Relaxed structures from a DFT study of Pt on Si's site in Si2CN4 (Aea2)

They can include metastable forms and reference structures, such as a clean host or a free molecule. Learned potentials proposed many of the starting structures, and made any amorphous part.

A periodic cell (C12N48PtSi23, charge +2), relaxed in HSE06 with forces of up to 0.16 eV/Å left:
84
Lattice="10.9346 0 0 5.4673 -6.963 -7.2743 5.4673 6.963 -7.2743" pbc="T T T"
C 21.63 -0.182 -14.32
C 16.417 0.011 -14.284
N 13.413 1.15 -11.978
N 19.291 -1.183 -11.913
C 13.633 -0.027 -11.896
C 19.16 0.013 -11.893
N 13.828 -1.204 -11.783
N 19.04 1.207 -11.838
Si 13.158 -4.199 -9.703
Si 7.726 -4.125 -9.699
Si 10.475 -2.79 -9.715
Si 15.812 -2.701 -9.732
Si 11.446 2.832 -9.674
Si 17.002 2.834 -9.714
Si 14.206 4.104 -9.681
Si 8.758 4.236 -9.688
C 16.439 0.049 -9.452
N 10.796 -1.164 -9.425
N 16.045 -1.086 -9.412
C 10.912 0.03 -9.441
N 11.021 1.223 -9.404
N 16.822 1.178 -9.437
N 17.183 -3.508 -8.979
N 8.969 -3.221 -8.963
N 11.666 -3.775 -8.948
N 14.393 -3.244 -8.941
N 12.97 3.161 -8.933
N 7.533 3.299 -8.933
N 15.711 3.672 -8.941
N 10.266 3.868 -8.94
Pt 5.94 -4.406 -7.339
Si 11.479 -4.152 -7.276
Si 8.791 -2.779 -7.313
Si 14.166 -2.817 -7.297
Si 7.73 2.828 -7.284
Si 13.117 2.788 -7.262
Si 15.872 3.932 -7.274
Si 10.427 4.178 -7.245
N 8.35 -1.18 -7.113
C 8.257 0.018 -7.123
N 8.167 1.21 -7.097
N 15.911 -5.928 -6.95
N 11.059 -5.758 -7.027
N 13.854 -1.207 -7.008
C 13.669 -0.02 -7.038
N 13.488 1.159 -7.02
N 5.338 5.617 -7.042
N 10.832 5.783 -6.94
N 7.58 -3.754 -6.511
N 13.001 -3.802 -6.521
N 10.269 -3.16 -6.524
N 15.716 -3.142 -6.503
N 6.196 3.079 -6.516
N 11.622 3.168 -6.506
N 14.369 3.72 -6.511
N 8.898 3.829 -6.516
Si 7.679 -4.158 -4.816
Si 13.174 -4.132 -4.838
Si 4.979 -2.784 -4.795
Si 10.415 -2.811 -4.842
Si 6.027 2.799 -4.824
Si 11.48 2.804 -4.83
Si 8.743 4.145 -4.84
Si 14.231 4.152 -4.847
N 5.401 -1.179 -4.62
N 10.731 -1.175 -4.578
C 5.495 0.015 -4.584
C 10.918 0.008 -4.579
N 5.584 1.205 -4.494
N 11.103 1.193 -4.516
N 6.165 -3.787 -4.083
N 11.655 -3.762 -4.104
N 8.912 -3.225 -4.081
N 3.438 -3.111 -4.091
N 7.548 3.145 -4.099
N 13.031 3.137 -4.094
N 4.831 3.828 -4.119
N 10.275 3.814 -4.1
N 2.921 -1.043 -2.181
C 8.228 -0.045 -2.177
N 8.023 1.136 -2.17
N 8.451 -1.222 -2.123
C 2.563 0.078 -2.023
N 2.165 1.23 -1.818

A periodic cell (C12N48PtSi23, charge +1, net moment 1 μB), relaxed in HSE06 with forces of up to 0.19 eV/Å left:
84
Lattice="10.9346 0 0 5.4673 -6.963 -7.2743 5.4673 6.963 -7.2743" pbc="T T T"
C 16.401 0.027 -14.306
C 10.707 -0.19 -14.154
N 19.298 -1.196 -11.934
C 13.636 -0.024 -11.891
C 19.15 0 -11.898
N 13.504 1.167 -11.889
N 13.748 -1.217 -11.849
N 18.999 1.188 -11.819
Si 13.166 -4.193 -9.713
Si 7.699 -4.098 -9.711
Si 10.472 -2.795 -9.736
Si 15.818 -2.67 -9.74
Si 11.455 2.839 -9.697
Si 17.009 2.849 -9.722
Si 14.212 4.107 -9.697
Si 8.764 4.26 -9.711
N 10.777 -1.157 -9.47
N 15.938 -1.022 -9.482
C 10.904 0.037 -9.466
C 16.4 0.087 -9.48
N 11.017 1.23 -9.412
N 16.849 1.193 -9.43
N 11.674 -3.758 -8.963
N 17.193 -3.446 -9
N 14.407 -3.256 -8.956
N 8.973 -3.231 -8.98
N 12.98 3.154 -8.952
N 15.719 3.693 -8.958
N 10.275 3.889 -8.962
N 7.541 3.328 -8.947
Pt 5.983 -4.501 -7.408
Si 11.483 -4.132 -7.289
Si 14.216 -2.861 -7.291
Si 8.779 -2.793 -7.321
Si 7.737 2.827 -7.305
Si 13.133 2.768 -7.282
Si 15.894 3.967 -7.284
Si 10.438 4.185 -7.264
N 8.343 -1.179 -7.15
C 8.272 0.019 -7.164
N 11.036 -5.743 -7.064
C 13.669 -0.051 -7.055
N 8.205 1.215 -7.142
N 13.855 -1.236 -7.027
N 13.475 1.132 -7.035
N 5.405 5.61 -7.026
N 10.818 5.798 -6.95
N 5.019 -5.958 -6.674
N 7.612 -3.796 -6.537
N 13.004 -3.82 -6.531
N 15.733 -3.203 -6.525
N 10.28 -3.134 -6.54
N 6.202 3.059 -6.538
N 11.637 3.178 -6.526
N 14.382 3.705 -6.531
N 8.914 3.818 -6.535
Si 4.983 -2.824 -4.856
Si 10.421 -2.795 -4.857
Si 8.739 4.147 -4.862
Si 14.239 4.135 -4.87
Si 7.691 -4.159 -4.845
Si 13.175 -4.141 -4.847
Si 6.036 2.775 -4.847
Si 11.477 2.826 -4.848
N 5.383 -1.202 -4.628
N 10.758 -1.158 -4.591
C 5.49 -0.01 -4.6
C 10.912 0.03 -4.592
N 5.587 1.184 -4.512
N 11.06 1.221 -4.53
N 6.177 -3.796 -4.102
N 11.656 -3.751 -4.116
N 8.913 -3.194 -4.104
N 3.442 -3.115 -4.104
N 7.561 3.124 -4.117
N 13.037 3.121 -4.119
N 4.838 3.81 -4.139
N 10.281 3.85 -4.12
N 2.895 -1.003 -2.179
C 8.222 -0.044 -2.173
N 8.01 1.136 -2.166
N 8.442 -1.222 -2.121
C 2.497 0.102 -1.994
N 2.068 1.25 -1.78

A periodic cell (C12N48PtSi23), relaxed in HSE06 with forces of up to 0.22 eV/Å left:
84
Lattice="10.9346 0 0 5.4673 -6.963 -7.2743 5.4673 6.963 -7.2743" pbc="T T T"
C 16.392 0.025 -14.31
C 10.967 -0.189 -13.861
N 11.084 0.93 -13.417
N 13.677 -1.219 -11.948
N 19.317 -1.191 -11.918
C 13.654 -0.024 -11.858
C 19.153 0.003 -11.914
N 18.975 1.19 -11.864
N 13.63 1.17 -11.72
Si 15.835 -2.65 -9.755
Si 13.177 -4.174 -9.719
Si 7.629 -4.038 -9.714
Si 10.456 -2.818 -9.74
Si 11.449 2.828 -9.694
Si 16.977 2.881 -9.725
Si 14.192 4.12 -9.707
Si 8.752 4.278 -9.72
N 15.849 -0.964 -9.617
N 10.773 -1.17 -9.492
C 10.893 0.025 -9.472
C 16.323 0.133 -9.536
N 10.997 1.22 -9.394
N 16.782 1.235 -9.414
N 11.67 -3.773 -8.973
N 17.177 -3.374 -9.032
N 8.967 -3.252 -8.982
N 14.395 -3.21 -8.975
N 12.98 3.142 -8.953
N 7.528 3.335 -8.963
N 15.71 3.762 -8.965
N 10.266 3.893 -8.973
Pt 6.02 -4.572 -7.45
Si 11.483 -4.125 -7.295
Si 14.255 -2.871 -7.296
Si 8.746 -2.831 -7.323
Si 7.707 2.812 -7.326
Si 13.135 2.764 -7.281
Si 15.893 4.056 -7.281
Si 10.421 4.175 -7.273
C 8.227 -0.013 -7.175
N 8.152 1.184 -7.185
N 11.068 -5.749 -7.064
N 8.307 -1.211 -7.127
N 13.938 -1.23 -7.01
C 13.701 -0.054 -7.043
N 13.457 1.122 -7.027
N 5.374 5.654 -7.01
N 10.77 5.8 -6.959
N 6.18 3.063 -6.556
N 8.901 3.781 -6.554
N 7.628 -3.886 -6.527
N 12.997 -3.789 -6.54
N 15.732 -3.316 -6.525
N 10.266 -3.141 -6.549
N 11.63 3.182 -6.539
N 14.375 3.711 -6.541
Si 13.167 -4.127 -4.858
Si 4.992 -2.877 -4.885
Si 10.403 -2.787 -4.869
Si 6.025 2.758 -4.868
Si 11.46 2.848 -4.855
Si 8.717 4.144 -4.888
Si 14.235 4.131 -4.881
Si 7.699 -4.207 -4.829
N 5.388 -1.236 -4.695
N 10.741 -1.145 -4.621
C 5.508 -0.046 -4.646
C 10.892 0.045 -4.617
N 11.037 1.236 -4.555
N 5.621 1.148 -4.543
N 6.19 -3.81 -4.088
N 11.648 -3.731 -4.125
N 8.899 -3.177 -4.114
N 3.442 -3.116 -4.109
N 7.548 3.119 -4.127
N 13.025 3.128 -4.139
N 4.825 3.779 -4.14
N 10.256 3.874 -4.149
N 8.32 -1.22 -2.168
N 2.871 -0.977 -2.185
C 8.205 -0.027 -2.182
N 8.09 1.168 -2.14
C 2.456 0.125 -1.988
N 2.016 1.27 -1.774

A periodic cell (C12N48PtSi23, charge -1, net moment 1 μB), relaxed in HSE06:
84
Lattice="10.9346 0 0 5.4673 -6.963 -7.2743 5.4673 6.963 -7.2743" pbc="T T T"
C 16.369 0.04 -14.318
C 10.951 -0.22 -13.813
N 11.078 0.885 -13.362
N 13.651 -1.202 -11.949
N 19.322 -1.204 -11.936
C 19.152 -0.011 -11.924
N 18.961 1.173 -11.865
C 13.648 -0.003 -11.837
N 13.644 1.185 -11.67
Si 15.819 -2.665 -9.758
Si 13.165 -4.164 -9.726
Si 7.61 -4.044 -9.693
Si 10.438 -2.824 -9.737
Si 11.465 2.832 -9.707
Si 16.987 2.874 -9.726
Si 14.211 4.123 -9.695
Si 8.762 4.26 -9.728
N 15.859 -0.971 -9.618
N 10.766 -1.17 -9.519
C 10.897 0.024 -9.493
C 16.331 0.125 -9.54
N 11.014 1.218 -9.411
N 16.794 1.227 -9.421
N 17.135 -3.415 -9.055
N 11.658 -3.776 -8.977
N 8.958 -3.252 -8.97
N 14.355 -3.175 -8.993
N 7.537 3.32 -8.964
N 15.721 3.746 -8.955
N 10.275 3.881 -8.972
N 12.988 3.147 -8.949
Pt 5.958 -4.643 -7.482
Si 11.481 -4.111 -7.294
Si 8.759 -2.855 -7.286
Si 14.25 -2.884 -7.299
Si 7.71 2.805 -7.324
Si 13.125 2.76 -7.279
Si 15.899 4.048 -7.272
Si 10.415 4.181 -7.277
C 8.258 -0.011 -7.174
N 8.182 1.191 -7.173
N 11.033 -5.732 -7.061
N 8.346 -1.204 -7.14
N 13.897 -1.238 -7.012
C 13.658 -0.065 -7.047
N 13.409 1.112 -7.029
N 5.383 5.627 -7.004
N 10.761 5.812 -6.977
N 10.323 -3.08 -6.55
N 6.178 3.037 -6.555
N 8.892 3.798 -6.56
N 7.704 -3.883 -6.492
N 13 -3.818 -6.549
N 15.705 -3.317 -6.541
N 11.625 3.197 -6.533
N 14.378 3.682 -6.537
Si 13.181 -4.139 -4.866
Si 5.001 -2.902 -4.917
Si 10.428 -2.771 -4.861
Si 6.02 2.743 -4.868
Si 14.23 4.113 -4.882
Si 8.7 4.168 -4.894
Si 7.733 -4.182 -4.848
Si 11.452 2.869 -4.845
N 5.375 -1.245 -4.722
C 5.5 -0.059 -4.654
N 10.773 -1.131 -4.576
C 10.897 0.061 -4.601
N 11.012 1.256 -4.568
N 5.616 1.135 -4.531
N 10.239 3.897 -4.164
N 6.213 -3.793 -4.091
N 11.667 -3.73 -4.124
N 8.932 -3.162 -4.092
N 3.461 -3.146 -4.111
N 7.541 3.123 -4.137
N 13.017 3.133 -4.13
N 4.817 3.762 -4.139
N 2.903 -1.008 -2.227
C 8.209 -0.022 -2.175
N 8.064 1.17 -2.158
N 8.348 -1.213 -2.139
C 2.483 0.1 -2.051
N 2.039 1.233 -1.849

A periodic cell (C12N48PtSi23, charge -2, net moment 2 μB), relaxed in HSE06:
84
Lattice="10.9346 0 0 5.4673 -6.963 -7.2743 5.4673 6.963 -7.2743" pbc="T T T"
C 16.366 0.041 -14.357
C 10.843 -0.212 -13.703
N 10.773 0.85 -13.148
N 13.754 -1.146 -11.952
N 19.387 -1.172 -11.923
C 19.106 -0.005 -11.915
N 18.783 1.147 -11.85
C 13.659 0.048 -11.837
N 13.572 1.232 -11.665
Si 7.673 -4.131 -9.749
Si 13.167 -4.111 -9.719
Si 10.418 -2.813 -9.729
Si 15.894 -2.808 -9.717
Si 11.488 2.845 -9.723
Si 16.944 2.84 -9.723
Si 8.739 4.135 -9.712
Si 14.226 4.169 -9.699
N 10.765 -1.164 -9.529
N 16.174 -1.141 -9.493
C 10.944 0.023 -9.519
C 16.382 0.034 -9.499
N 16.58 1.219 -9.455
N 11.117 1.208 -9.448
N 17.108 -3.782 -9.127
N 11.652 -3.753 -8.972
N 8.924 -3.203 -8.979
N 14.365 -3.147 -8.977
N 7.522 3.173 -8.957
N 12.997 3.204 -8.956
N 10.256 3.79 -8.958
N 15.737 3.794 -8.957
Pt 5.822 -4.729 -7.332
Si 11.48 -4.102 -7.292
Si 8.725 -2.88 -7.287
Si 14.219 -2.792 -7.284
Si 7.698 2.778 -7.293
Si 13.143 2.834 -7.285
Si 15.924 4.112 -7.275
Si 10.4 4.171 -7.293
N 11.049 -5.733 -7.071
N 8.336 -1.22 -7.093
N 13.62 -1.187 -7.141
C 8.244 -0.03 -7.102
C 13.561 0.006 -7.099
N 8.165 1.172 -7.065
N 10.745 5.814 -7.05
N 13.481 1.204 -7.01
N 5.485 5.66 -6.975
N 10.302 -3.095 -6.553
N 8.884 3.8 -6.552
N 14.387 3.773 -6.556
N 7.661 -3.893 -6.507
N 13.002 -3.808 -6.547
N 15.684 -2.994 -6.52
N 6.166 3.051 -6.55
N 11.633 3.233 -6.541
Si 13.139 -4.153 -4.868
Si 7.695 -4.127 -4.864
Si 4.937 -2.818 -4.879
Si 10.414 -2.762 -4.867
Si 6.032 2.781 -4.859
Si 11.473 2.889 -4.856
Si 14.245 4.149 -4.893
Si 8.725 4.201 -4.884
N 10.775 -1.122 -4.606
C 10.925 0.068 -4.638
N 11.067 1.258 -4.625
C 5.457 -0.011 -4.517
N 5.717 1.163 -4.521
N 5.195 -1.174 -4.443
N 13.022 3.201 -4.168
N 10.248 3.882 -4.154
N 6.196 -3.712 -4.093
N 11.637 -3.723 -4.115
N 3.442 -3.252 -4.085
N 8.915 -3.126 -4.097
N 7.538 3.198 -4.124
N 4.813 3.768 -4.131
C 2.753 -0.008 -2.273
N 2.624 1.18 -2.316
N 2.886 -1.202 -2.194
C 8.226 0.024 -2.19
N 8.057 1.21 -2.203
N 8.383 -1.164 -2.129

A periodic cell (C12N48PtSi23, charge -3, net moment 1 μB), relaxed in HSE06 with forces of up to 0.25 eV/Å left:
84
Lattice="10.9346 0 0 5.4673 -6.963 -7.2743 5.4673 6.963 -7.2743" pbc="T T T"
C 21.517 -0.108 -14.365
C 16.415 0.032 -14.311
N 19.36 -1.16 -11.875
C 19.148 0.021 -11.873
N 13.952 -1.139 -11.843
C 13.67 0.029 -11.785
N 18.906 1.191 -11.785
N 13.407 1.19 -11.656
Si 7.713 -4.214 -9.712
Si 13.178 -4.127 -9.668
Si 10.418 -2.806 -9.677
Si 16.936 2.736 -9.671
Si 11.47 2.872 -9.693
Si 14.237 4.138 -9.678
Si 15.964 -2.977 -9.608
Si 8.706 4.115 -9.631
N 10.73 -1.147 -9.468
C 10.928 0.036 -9.473
N 16.353 -1.298 -9.414
C 16.468 -0.11 -9.447
N 16.583 1.095 -9.446
N 11.117 1.221 -9.43
N 17.133 -4.03 -9.076
N 11.665 -3.733 -8.917
N 8.923 -3.218 -8.941
N 14.403 -3.22 -8.902
N 7.517 3.097 -8.899
N 12.973 3.234 -8.92
N 15.725 3.7 -8.925
N 10.236 3.779 -8.892
Si 8.716 -2.906 -7.252
N 13.44 -1.144 -7.347
Si 13.173 2.861 -7.251
Si 15.962 4.165 -7.264
Si 11.508 -4.095 -7.238
Si 14.216 -2.711 -7.236
C 13.491 0.039 -7.187
Si 7.698 2.773 -7.218
Si 10.414 4.162 -7.234
N 15.213 -6.177 -7.11
Pt 5.984 -5.059 -7.123
N 11.132 -5.747 -7.024
N 8.368 -1.229 -7.039
C 8.244 -0.042 -7.019
N 8.14 1.159 -6.951
N 13.527 1.233 -6.996
N 5.614 5.689 -7.019
N 10.764 5.808 -7.006
N 7.634 -3.908 -6.5
N 13.002 -3.737 -6.477
N 10.289 -3.137 -6.508
N 6.174 3.088 -6.495
N 11.658 3.229 -6.49
N 8.906 3.786 -6.482
N 14.411 3.816 -6.525
N 15.626 -2.632 -6.425
Si 7.619 -4.143 -4.861
Si 14.253 4.168 -4.854
Si 13.154 -4.124 -4.816
Si 10.398 -2.831 -4.819
Si 4.892 -2.686 -4.812
Si 6.04 2.824 -4.811
Si 11.517 2.832 -4.811
Si 8.779 4.177 -4.803
N 11.175 1.171 -4.653
C 10.968 -0.008 -4.612
N 10.76 -1.189 -4.538
N 5.701 1.206 -4.509
C 5.459 0.04 -4.351
N 11.62 -3.799 -4.064
N 6.141 -3.684 -4.068
N 8.891 -3.195 -4.07
N 5.224 -1.115 -4.133
N 7.54 3.237 -4.064
N 13.056 3.182 -4.129
N 4.822 3.804 -4.083
N 10.274 3.758 -4.069
N 3.414 -3.199 -4.01
N 2.838 1.136 -2.373
N 7.953 1.161 -2.292
C 2.817 -0.049 -2.217
C 8.229 -0.001 -2.21
N 8.477 -1.175 -2.128
N 2.818 -1.242 -2.04

A periodic cell (C12N48PtSi23, charge -4), relaxed in HSE06 with forces of up to 0.14 eV/Å left:
84
Lattice="10.9346 0 0 5.4673 -6.963 -7.2743 5.4673 6.963 -7.2743" pbc="T T T"
C 16.385 0.058 -14.352
C 10.886 -0.231 -14.197
C 19.153 -0.021 -11.976
N 13.782 -1.16 -11.908
N 19.352 -1.207 -11.948
N 18.924 1.153 -11.948
C 13.636 0.032 -11.81
N 13.495 1.21 -11.651
Si 7.629 -4.194 -9.726
Si 13.152 -4.087 -9.714
Si 15.912 -2.91 -9.717
Si 10.37 -2.818 -9.725
Si 16.957 2.76 -9.725
Si 11.499 2.875 -9.702
Si 8.729 4.119 -9.684
Si 14.257 4.162 -9.673
N 10.65 -1.139 -9.577
N 16.349 -1.248 -9.538
C 16.461 -0.064 -9.521
C 10.91 0.033 -9.525
N 16.581 1.137 -9.477
N 11.152 1.208 -9.438
N 17.033 -3.984 -9.202
N 11.628 -3.729 -8.97
N 8.882 -3.226 -8.968
N 14.322 -3.06 -9.049
N 7.532 3.098 -8.948
N 12.999 3.24 -8.921
N 15.756 3.719 -8.943
N 10.244 3.774 -8.918
N 13.213 -1.162 -7.475
Si 11.486 -4.056 -7.283
Si 8.695 -2.928 -7.26
Si 14.197 -2.676 -7.313
C 13.336 0.003 -7.256
Si 7.705 2.73 -7.275
Si 13.142 2.817 -7.265
Si 15.967 4.04 -7.256
Si 10.387 4.176 -7.264
N 11.119 -5.723 -7.071
N 8.34 -1.242 -7.103
C 8.279 -0.054 -7.089
N 8.255 1.154 -7.03
N 13.449 1.189 -6.998
N 10.721 5.834 -7.04
N 5.273 -6.039 -6.928
N 5.654 5.505 -6.86
Pt 5.134 -4.074 -6.817
N 14.407 3.739 -6.555
N 7.678 -3.921 -6.472
N 12.961 -3.688 -6.529
N 10.291 -3.094 -6.543
N 15.543 -2.072 -6.47
N 6.16 2.921 -6.541
N 11.635 3.25 -6.522
N 8.86 3.801 -6.544
Si 7.68 -4.114 -4.854
Si 13.198 -4.135 -4.9
Si 4.917 -2.771 -4.915
Si 10.438 -2.81 -4.851
Si 14.248 4.111 -4.895
Si 8.711 4.181 -4.868
Si 6.016 2.709 -4.84
Si 11.478 2.86 -4.84
N 11.065 1.21 -4.696
N 10.838 -1.176 -4.557
C 10.956 0.018 -4.646
N 5.694 1.117 -4.468
C 5.473 -0.061 -4.292
N 13.038 3.15 -4.172
N 10.234 3.838 -4.173
N 11.657 -3.804 -4.12
N 3.431 -3.222 -4.055
N 8.944 -3.153 -4.061
N 5.268 -1.212 -4.052
N 7.522 3.166 -4.131
N 4.809 3.739 -4.124
N 6.225 -3.666 -4.04
N 2.718 1.137 -2.336
C 2.755 -0.051 -2.223
C 8.267 0.041 -2.16
N 8.016 1.214 -2.178
N 2.801 -1.249 -2.076
N 8.51 -1.137 -2.102

A periodic cell (C12N48PtSi23, charge -2), relaxed in HSE06 with forces of up to 0.16 eV/Å left:
84
Lattice="10.9346 0 0 5.4673 -6.963 -7.2743 5.4673 6.963 -7.2743" pbc="T T T"
C 16.441 0.007 -14.315
N 13.31 1.261 -12.098
C 13.64 0.113 -11.98
N 19.278 -1.197 -11.878
C 19.165 -0.002 -11.882
N 13.977 -1.04 -11.824
N 19.041 1.189 -11.821
N 17.072 3.076 -11.33
Si 7.799 -4.261 -9.763
Si 13.177 -4.138 -9.687
Si 10.439 -2.804 -9.695
Si 16.924 2.677 -9.651
Si 11.46 2.864 -9.658
Si 14.217 4.114 -9.67
Si 15.997 -3.029 -9.625
Si 8.674 4.119 -9.576
N 10.829 -1.166 -9.512
C 10.969 0.023 -9.504
N 11.115 1.213 -9.457
C 16.51 -0.185 -9.384
N 16.591 1.022 -9.418
N 16.436 -1.381 -9.304
N 17.167 -4.188 -9.247
N 8.928 -3.186 -8.961
N 11.667 -3.75 -8.92
N 14.429 -3.267 -8.897
N 7.494 3.083 -8.875
N 12.968 3.201 -8.901
N 15.712 3.668 -8.927
N 10.219 3.769 -8.871
N 15.479 -5.89 -7.448
Si 8.777 -2.714 -7.304
N 8.731 -1.004 -7.267
Si 15.89 4.161 -7.277
C 15.83 6.915 -7.267
Pt 5.883 -4.385 -7.183
Si 11.473 -4.124 -7.246
Si 14.198 -2.816 -7.226
N 13.597 -1.205 -7.229
Si 7.684 2.847 -7.184
Si 13.147 2.811 -7.237
Si 10.423 4.156 -7.214
C 13.575 -0.013 -7.13
C 8.391 0.118 -7.053
N 11.08 -5.763 -7.035
N 13.539 1.185 -7.003
N 5.295 5.769 -7.024
N 10.875 5.774 -7.002
N 8.083 1.255 -6.8
N 12.965 -3.787 -6.471
N 7.489 -3.366 -6.475
N 10.263 -3.165 -6.499
N 6.169 3.215 -6.487
N 11.628 3.161 -6.488
N 14.375 3.78 -6.533
N 8.891 3.875 -6.477
N 15.574 -2.953 -6.302
Si 7.576 -3.99 -4.915
Si 14.233 4.147 -4.871
Si 13.151 -4.15 -4.801
Si 10.409 -2.873 -4.804
Si 11.502 2.787 -4.802
Si 6.042 2.873 -4.82
Si 8.786 4.258 -4.793
Si 4.849 -2.692 -4.696
N 11.125 1.131 -4.655
C 10.968 -0.055 -4.6
N 5.722 1.236 -4.581
N 10.814 -1.247 -4.51
C 5.416 0.086 -4.436
N 5.11 -1.059 -4.243
N 13.077 3.112 -4.168
N 8.893 -3.225 -4.058
N 7.536 3.307 -4.063
N 4.805 3.812 -4.092
N 10.284 3.784 -4.077
N 6.139 -3.629 -4.01
N 3.351 -3.164 -3.959
N 2.996 1.125 -2.357
N 7.917 1.138 -2.362
C 8.199 -0.022 -2.258
C 2.888 -0.055 -2.172
N 8.454 -1.193 -2.142
N 2.8 -1.237 -1.943

A periodic cell (C12N48PtSi23, charge -2, net moment 2 μB), relaxed in DD-RSH-CAM:
84
Lattice="10.9346 0 0 5.4673 -6.963 -7.2743 5.4673 6.963 -7.2743" pbc="T T T"
C 16.374 0.036 -14.376
C 10.833 -0.247 -13.728
N 10.801 0.814 -13.199
N 19.398 -1.163 -11.956
N 13.794 -1.137 -11.958
C 13.662 0.049 -11.862
C 19.123 -0.002 -11.946
N 18.81 1.146 -11.889
N 13.543 1.224 -11.715
Si 7.676 -4.118 -9.743
Si 13.168 -4.113 -9.706
Si 10.421 -2.808 -9.718
Si 15.891 -2.809 -9.715
Si 11.478 2.849 -9.713
Si 16.942 2.829 -9.712
Si 8.729 4.143 -9.694
Si 14.226 4.164 -9.684
N 10.747 -1.152 -9.545
N 16.149 -1.135 -9.519
C 10.945 0.025 -9.536
C 16.386 0.026 -9.522
N 11.139 1.2 -9.474
N 16.618 1.197 -9.484
N 17.124 -3.741 -9.126
N 11.66 -3.735 -8.954
N 8.937 -3.216 -8.961
N 14.376 -3.172 -8.957
N 7.504 3.199 -8.936
N 12.974 3.233 -8.937
N 15.717 3.744 -8.934
N 10.237 3.773 -8.937
Pt 5.844 -4.69 -7.322
Si 11.482 -4.106 -7.281
Si 8.739 -2.866 -7.275
Si 14.211 -2.787 -7.271
Si 7.692 2.784 -7.281
Si 13.128 2.832 -7.276
Si 15.913 4.078 -7.261
Si 10.393 4.171 -7.279
N 13.638 -1.174 -7.172
N 11.088 -5.75 -7.095
N 8.405 -1.193 -7.119
C 8.267 -0.016 -7.121
C 13.544 0.007 -7.13
N 8.145 1.175 -7.087
N 13.43 1.195 -7.051
N 10.724 5.82 -7.072
N 5.433 5.63 -6.997
N 7.657 -3.824 -6.475
N 12.988 -3.783 -6.527
N 10.299 -3.124 -6.53
N 15.646 -3.009 -6.482
N 6.171 3.055 -6.526
N 11.632 3.25 -6.522
N 14.387 3.731 -6.537
N 8.884 3.789 -6.534
Si 7.692 -4.112 -4.852
Si 13.143 -4.148 -4.856
Si 4.925 -2.807 -4.859
Si 10.416 -2.772 -4.853
Si 14.243 4.148 -4.887
Si 8.722 4.199 -4.872
Si 6.029 2.781 -4.842
Si 11.473 2.882 -4.846
C 10.936 0.057 -4.653
N 10.758 -1.122 -4.624
N 11.107 1.236 -4.644
N 5.188 -1.157 -4.454
C 5.459 -0.005 -4.52
N 5.731 1.16 -4.523
N 13.016 3.217 -4.155
N 6.192 -3.696 -4.077
N 11.646 -3.718 -4.095
N 3.439 -3.252 -4.059
N 8.928 -3.15 -4.07
N 7.524 3.22 -4.103
N 4.802 3.756 -4.113
N 10.232 3.845 -4.139
C 2.746 0.002 -2.271
N 2.586 1.179 -2.306
N 2.909 -1.182 -2.203
N 8.424 -1.153 -2.155
C 8.234 0.023 -2.206
N 8.038 1.199 -2.218

A periodic cell (C12N48PtSi23, charge -2), relaxed in DD-RSH-CAM with forces of up to 0.18 eV/Å left:
84
Lattice="10.9346 0 0 5.4673 -6.963 -7.2743 5.4673 6.963 -7.2743" pbc="T T T"
C 16.418 0.019 -14.335
C 13.636 0.09 -11.955
N 13.363 1.25 -12.008
N 19.342 -1.18 -11.927
N 13.911 -1.074 -11.864
C 19.16 -0.002 -11.916
N 18.961 1.171 -11.848
Si 7.758 -4.203 -9.735
Si 13.18 -4.136 -9.667
Si 10.442 -2.805 -9.688
Si 16.933 2.734 -9.659
Si 11.47 2.858 -9.662
Si 14.22 4.134 -9.651
Si 15.958 -2.952 -9.639
Si 8.702 4.12 -9.596
N 10.797 -1.156 -9.522
C 10.968 0.023 -9.516
N 16.613 1.083 -9.457
N 11.139 1.202 -9.476
N 16.319 -1.286 -9.368
C 16.465 -0.108 -9.431
N 17.163 -4.008 -9.174
N 11.674 -3.735 -8.909
N 14.422 -3.255 -8.887
N 8.948 -3.202 -8.938
N 7.489 3.142 -8.874
N 12.966 3.219 -8.893
N 15.702 3.67 -8.908
N 10.228 3.753 -8.868
N 15.536 -5.986 -7.454
Si 8.785 -2.75 -7.28
Si 15.89 4.098 -7.251
Si 11.487 -4.119 -7.239
Si 14.215 -2.818 -7.217
N 13.65 -1.195 -7.199
N 8.666 -1.052 -7.209
Si 7.69 2.836 -7.202
Si 13.127 2.809 -7.234
Si 10.409 4.164 -7.217
C 15.858 6.827 -7.247
N 11.109 -5.764 -7.054
Pt 5.968 -4.52 -7.13
C 13.559 -0.016 -7.131
C 8.363 0.084 -7.076
N 13.448 1.172 -7.035
N 5.298 5.691 -6.975
N 10.794 5.8 -7.028
N 8.088 1.235 -6.904
N 12.972 -3.775 -6.466
N 10.28 -3.167 -6.485
N 6.18 3.167 -6.471
N 11.629 3.208 -6.475
N 14.384 3.716 -6.508
N 8.892 3.842 -6.47
N 7.549 -3.469 -6.442
N 15.601 -2.987 -6.339
Si 7.635 -4.009 -4.865
Si 14.24 4.143 -4.862
Si 13.16 -4.147 -4.804
Si 10.425 -2.83 -4.804
Si 6.039 2.842 -4.802
Si 11.495 2.828 -4.794
Si 8.761 4.234 -4.798
Si 4.878 -2.73 -4.74
N 10.782 -1.188 -4.563
C 10.961 -0.007 -4.613
N 11.139 1.17 -4.63
C 5.438 0.057 -4.463
N 5.725 1.212 -4.548
N 5.151 -1.09 -4.325
N 13.053 3.167 -4.139
N 4.801 3.785 -4.077
N 10.258 3.794 -4.078
N 11.636 -3.808 -4.049
N 6.167 -3.643 -4.015
N 3.399 -3.213 -3.967
N 8.927 -3.203 -4.033
N 7.531 3.278 -4.048
N 2.846 1.144 -2.339
N 7.933 1.147 -2.313
C 2.846 -0.037 -2.209
C 8.206 -0.008 -2.236
N 8.451 -1.176 -2.146
N 2.86 -1.223 -2.038
